DFT results

intermetallic U2Pd2Sn (#127) by PBEsol => N(E) within ~0.2 eV of EF 2.995 states/eV per atom, spin polarization near EF 76.07 %, maximum site-projected spin moment 1.961 μB [lab value: ordered moment 2 μB (for U, give or take 0.1, at 10 K, by neutron diffraction)]
intermetallic TiAu2Zn2 (#63), (001) facet, film thickness 4.3 Å by HSE06 (remark: doubtful: it includes the strain energy of another functional's geometry) => γ_surf 1.09 J/m²
C15 TaV2 (Fd-3m), Cd substituting for V, 1 in 16 by r2SCAN+rVV10+SOC => N(E) within ~0.4 eV of EF 0.850 states/eV per atom
intermetallic FePt2 (#189), (10-10) facet, film thickness 12.7 Å by r2SCAN+rVV10 => net magnetic moment μ 1.37 μ_B/atom
ordered In0.5GaAl0.5S3 (#15), neutral S vacancy (next to 1 Al, 1 Ga and 1 In), 40-atom host supercell by r2SCAN+D3(BJ)-ATM => computed largest eigenvalue gap in the neighborhood of the Fermi level 1.366 eV, computed ε(lowest unoccupied) − ε(highest occupied) 1.366 eV
NiTa2S6 (nickel tantalum sulfide), neutral Ta vacancy in a sheet, 27-atom host supercell by HSE06 (remark: doubtful) => work function 5.12 eV
intermetallic MnFePtNi3 (#99) by PBEsol => computed electronic band gap 0.00 eV
LaRu2NiGa4 (R-3m) by PBEsol => frequency of the lowest Γ-point optical mode (negative values denote imaginary frequencies) 82.95 1/cm
Cs2RuF2I3Br (Fmm2) by r²SCAN => net magnetic moment μ 0.22 μ_B/atom
Co5Ge3 (cobalt germanide) (#193), (10-11) facet, film thickness 5.6 Å by r²SCAN => N(E) within ~0.2 eV of EF 0.450 states/eV per atom, spin polarization near EF -16.41 %, maximum site-projected spin moment 1.779 μB
Zr4NbN5 (zirconium niobium nitride) (#166), neutral N vacancy (site 3 of 3), 30-atom host supercell by PBEsol => N(E) within ~0.4 eV of EF 0.347 states/eV per atom
Ca2Rh3Zn (R-3m), neutral Rh-on-Zn antisite, 24-atom cell, from the pure elements by rev-vdW-DF2 (remark: doubtful: it includes the strain energy of another functional's geometry) => formation energy 0.09 eV